DFT results

compound & space group & system & theory & remark & result & experimental value \\
\hline
zincblende BeSe & #216 & +2% strain applied along the [110] axis & MS2 & - & elastic strain energy 2.958 meV atom⁻¹; axial stress under uniaxial loading (tensile positive) 2.808 GPa & - \\
monoclinic MoWO6 & #6 & under biaxial strain of +3% in the (001) plane, other dimensions fixed & revPBE & doubtful & harmonic mean of the directional hole effective masses 1.930 m_0 & - \\
rhombohedral OsNbLi2S6 & #148 & at p = 8 GPa & r²SCAN & - & mean density of states in a window of roughly ±0.2 eV centred on EF 0.618 states/eV per atom & - \\
monoclinic AuSbS2 & #12 & at p = 1.5 GPa & LDA & - & total DOS at the Fermi energy 0.237 states/eV per atom; average band velocity magnitude at EF 8.343 10⁵ m/s & - \\
TiSiC2 & R3m & - & GGA-PBEsol & - & elastic tensor component C33 372.4 GPa; elastic tensor component C44 23.64 GPa; polycrystalline Poisson's ratio ν (Hill average) 0.348 & - \\
rhombohedral Al4C2Ge & #160 & - & GGA-PBE & - & volume 15 Å³ per atom & - \\
cubic AlCoNi & #216 & - & PW91 & - & calculated Eg 0.0 eV & - \\
rhombohedral Zn3Mg2O5 & #160 & under biaxial strain of -0.8% in the (0001) plane & rigid-ion Morse (force field) & - & elastic strain energy 1.126 meV atom⁻¹; average in-plane stress (tensile positive) -1.930 GPa & - \\
orthorhombic perovskite TiBaO3 & - & under biaxial strain of +1% in the (010) plane & GGA-PBE & - & volume 14 Å³ per atom & unstrained TiBaO3 (Amm2): volume = 12.87 Å³/atom (diffraction) \\
T2-Al2MgC2 & - & under biaxial strain of -1.2% in the (0001) plane & HSE06@PBE & - & calculated Eg 2.5 eV & - \\
AuCuSn2 & Pnnm & - & PBE+D3(BJ) & - & mean density of states in a window of roughly ±0.2 eV centred on EF 0.330 states/eV per atom & - \\
rocksalt MnTe & #225 & - & GGA-PBE & not the ground state & mean density of states in a window of roughly ±0.2 eV centred on EF 0.654 states/eV per atom; average band velocity magnitude at EF 5.247 10⁵ m/s; spin polarisation near the Fermi level -22.66 %; largest local spin magnetic moment μ_spin 4.023 Bohr magnetons; ⟨ρλ⟩ (orientational average) 13.06 10⁻¹⁶ Ω m² & MnTe (NiAs type, P63/mmc): ordered moment = 5 μB (for Mn) \\